Simulation summary

Experiment gives undoped Si3N4 (P31c) an optical gap of 5.6 eV (powder, diffuse reflectance edge). When the point defect C_N (site 4 of 4) in α-Si3N4 (1 in every 16 substituted) is calculated with HSE06@PBE, the calculated largest eigenvalue gap in the neighborhood of the Fermi level is 3.146 eV, the calculated energy gap between occupied and unoccupied states is 2.545 eV, the net spin magnetic moment per cell is 1 μ_B and the maximum local spin moment is 0.230 μ_B.
We ran PBE on the point defect Ga_Sb⁰ (next to 1 Al and 3 Ga) in GaAl2Sb3 (space group P3m1) (24-atom supercell) and found that its calculated largest eigenvalue gap in the neighborhood of the Fermi level is 0.283 eV and its calculated energy gap between occupied and unoccupied states is 0.000 eV.